With rev-vdW-DF2, we obtain for Ni3CuAl6 (space group P3m1) an electronic density of states near the Fermi level (within about 0.4 eV) of 0.230 states/eV per atom. Calculations on Ba3La2Y2O9 (space group R3) with AM05 (remark: doubtful: it includes the strain energy of another functional's geometry) yield an E$_{form}$ of -3.2 eV/atom. With PBEsol, we obtain for an iron-on-cobalt substitution in CoCuIn (space group Cmcm) (sublattice concentration 1/8) a lattice parameter a of 4.032 angstrom, a unit cell dimension b of 8.485 angstrom, a unit-cell edge length c of 5.005 angstrom, an average nearest-neighbor distance at the 12-coordinate dopant site of 2.702 angstrom and a ΔV$_{atom}$/V$_{atom}$ of 0.358 %. With PET-OMat-S (machine-learned potential), we obtain for a neutral Sb vacancy (site 5 of 7) in InGa6Sb7 (space group P1) (28-atom cell, from the pure elements) (remark: doubtful: a label or description may not fit the structure that was computed) a formation energy E$_f$ of 2.3 eV. With rVV10, we obtain for WMo$_2$S$_6$ (space group Cm) (remark: doubtful) an electron effective mass m* of 0.65 m_0. Calculations on BaMgPF (space group P4/nmm) with B3PW91 yield a calculated largest gap near E$_F$ of 2.896 eV and a calculated energy of the lowest unoccupied state relative to the highest occupied state of 2.896 eV. With r2SCAN, we obtain for a gallium-on-indium substitution in Sc$_2$InSe (space group R$\bar{3}$m) (sublattice concentration 1/7) an electronic density of states near the Fermi level (within about 0.4 eV) of 0.461 states/eV per atom. With PET-MAD-S 1.6+D3(BJ) (machine-learned potential), we obtain for a tin-on-arsenic substitution (site 3 of 4) in Ga$_4$Al$_3$As$_4$Sb$_3$ (space group P1) (sublattice concentration 1/8) a substitutional energy of 1.6 eV. With BEEF-vdW, we obtain for Pb substituting for Ni in gamma′-Ni3Al (space group Pm-3m) (1 in 24) (remark: doubtful) a substitutional energy of 2.0 eV. With SevenNet-0+D3(BJ) (machine-learned potential), we obtain for a neutral arsenic-on-indium antisite in InGa$_2$AlAs$_4$ (space group Pmm2) (relative to the pure elements, supercell of 32 atoms) a formation energy E$_f$ of 1.0 eV. With PBEsol, we obtain for In5AlAs4P2 (space group P1) an electron effective mass m* of 0.03 m_0. With HSE06, we obtain for Sc3Au2Ga4 (space group C2/m) (remark: doubtful: it includes the strain energy of another functional's geometry) an E$_{form}$ of -0.7 eV/atom. With PBEsol, we obtain for Co substituting for Nb in A15 Nb3Al (space group Pm-3n) (1 in 24) an electronic density of states near the Fermi level (within about 0.4 eV) of 1.141 states/eV per atom. Calculations on the (10$\bar{1}$0) Sr$_2$RhGa$_6$ surface (space group P$\bar{3}$m1) (slab thickness = 5.2 Å) with PBEsol yield a mean nearest-neighbor separation of 2.664 angstrom, a film thickness (nucleus to nucleus) of 3.536 angstrom and a shortest nearest-neighbor distance of 2.478 angstrom. Calculations on a 2D slab of 1T-tantalum(IV) telluride (space group P$\bar{3}$m1) (1 monolayer) with HSE06+D3(BJ) yield a calculated band gap of 0.0 eV. As measured, bulk TaTe2 (C2/m) has a band gap of 0 eV (metallic, no gap). With MACE-MPA-0 (machine-learned potential), we obtain for V$_5$Au (space group Cmmm) a modulus of rigidity (Hill average) of 61.80 GPa, an E$_{Hill}$ of 164.9 GPa, a Hill-averaged Poisson ratio of 0.334, a longitudinal acoustic velocity (polycrystalline average) of 5.284 km/s, a transverse acoustic velocity v$_T$ in polycrystalline form of 2.638 km/s and a θ$_D$ from elastic constants of 364.9 K. With vdW-DF-cx, we obtain for CuCl4 (space group C2/m) (remark: doubtful) an E$_{form}$ of -0.6 eV/atom. With PBEsol, we obtain for the (0001) Pd$_3$NiSb$_8$ surface (space group R$\bar{3}$) (slab thickness = 7.4 Å) a surface formation energy of 1.0 J m-2. Calculations on Ti$_2$CuH$_2$ (space group I4/mmm) with HSE06 (remark: doubtful: it includes the strain energy of another functional's geometry) yield an E$_{form}$ of -0.3 eV/atom. Calculations on BaSrNiH4 (space group Cmcm) with PET-OMat-S (machine-learned potential) yield an atomic volume of 16 A^3/atom. Calculations on CsKH$_2$Br$_4$ (space group I422) with vdW-DF3-opt2 yield a B$_0$ of 14 GPa. With PBEsol, we obtain for In$_3$GaAs$_2$SbP (space group C2) an E$_{form}$ of -0.2 eV/atom. Calculations on K2IrBr6 (space group Fm-3m) with MACE-MPA-0 (machine-learned potential) yield a B$_0$ of 11 GPa. Calculations on a neutral germanium-on-tin antisite (site 2 of 3) in Sn$_3$Ge$_3$Se$_5$Te (space group P3m1) (relative to the pure elements, supercell of 36 atoms) with MACE-MPA-0 (machine-learned potential) yield a formation energy E$_f$ of 0.4 eV.